DFT results

Formula & Space group & System & Functional & Remark & Net moment [μB/atom] & measured \\
\hline
Al₅Ti & P6̄2m & - & DFT (PBEsol) & - & 0.25 & - \\
Ni3Fe & - & (111) film, about 10 Å thick, with Pt for the outermost Ni & revPBE & - & 1.14 & - \\
L12 Fe3Pd & Pm-3m & (111) surface, 6.5 Å film & DFT (PBE) & - & 2.25 & - \\
(110) FeGaMnPt surface & F4̄3m & slab thickness = 6.3 Å & DFT (PBE) & - & 1.52 & - \\
Se₄SnV & P2/m & atomically thin sheet, layer count 1 & DFT-LDA & - & 0.14 & - \\
VO2(B) & C2/m & (001) surface, 6.2 Å film & DFT (PBE) & - & 0.33 & - \\
Al₂CoCu & P4/mmm & - & DFT-LDA & - & 0.00 & - \\
(112̄0) CoCu surface & P6̄m2 & slab thickness = 7.4 Å & DFT (PBE) & - & 0.84 & - \\
(112̄0) Co₂Ni₂Pt surface & R3m & slab thickness = 3.9 Å & DFT (PBEsol) & - & 1.12 & - \\
Nb & - & (001) surface slab, ≈12 Å thick, Nb → Mo substitution at the outermost Nb sites & DFT (PBEsol) & doubtful & 0.06 & - \\
(111) bcc Fe surface & Im3̄m & slab thickness = 8.9 Å & DFT (PBEsol) & - & 2.30 & - \\
As₂Co₂Sr & I4/mmm & - & RPBE & - & 0.21 & - \\
CeTe₃ & Cmcm & atomically thin sheet, number of layers: 2 & PBE+D3(BJ) & - & 0.18 & - \\
Sr2TiMnO6 & P4/mmm & - & WC & not the ground state & 0.30 & - \\
(110) CoFe₂Ni surface & P4/mmm & slab thickness = 8.1 Å & PW91 & - & 1.99 & - \\
(112̄0) AgCrTe₂ surface & P3̄m1 & slab thickness = 6.3 Å & AM05 & - & 0.75 & - \\
Mg3NiO4 & Pm-3m & - & DFT (PBE) & not the ground state; doubtful & 0.15 & - \\
NZr & - & (101̄0) surface slab, ≈8 Å thick, Zr → V substitution at the outermost Zr sites & DFT (r2SCAN) & - & 0.40 & - \\
PS₃Ti & R3̄ & atomically thin sheet, layer count 1 & DFT (r2SCAN) & doubtful & 0.20 & - \\
BrCrS & Pmmn & atomically thin sheet, layer count 1 & LDA+U & - & 1.00 & - \\
(110) inverse Heusler Mn₂RuSi surface & - & slab thickness = 8.1 Å & DFT (PBE) & doubtful & 0.89 & - \\
(001) CoFe₂Pd surface & Cmcm & slab thickness = 6.1 Å & optB88-vdW & - & 2.00 & - \\
AgCeSb₂ & P4/nmm & - & DFT (r2SCAN) & - & 0.18 & saturation moment per atom = 0.1 μB (tetragonal ZrCuSi2 type, single crystal, 2 K, SQUID magnetometry) \\
(110) FeMnNiPd surface & P4mm & slab thickness = 7.6 Å & optB88-vdW & - & 1.91 & - \\
Fe2CoNiB2 & Fmm2 & (110) surface, 5.4 Å film & DFT (PBE) & - & 0.98 & - \\
(111) face-centered cubic Co surface & - & slab thickness = 10.2 Å & DFT (PBEsol) & - & 1.67 & - \\
(110) L10 CoNi surface & - & slab thickness = 8.6 Å & DFT-LDA & - & 1.18 & - \\
(112̄0) CrSe₂Ti surface & P3̄m1 & slab thickness = 5.4 Å & DFT (PBE) & - & 1.06 & - \\
Co2CuAl & C2/c & (001) surface, 6.2 Å film & DFT (PBEsol) & - & 0.64 & - \\
FeMo₂ & - & (001) surface slab, ~13 Å thick ({110} of the parent cubic lattice) & optB86b-vdW & - & 0.71 & - \\
Se₂V & P3̄m1 & - & DFT (PBE) & not the ground state & 0.22 & - \\
CoMnNiPt & - & (110) surface slab, thickness: approx. 8 Å, indexing: ordered cell & DFT (r2SCAN) & - & 1.73 & - \\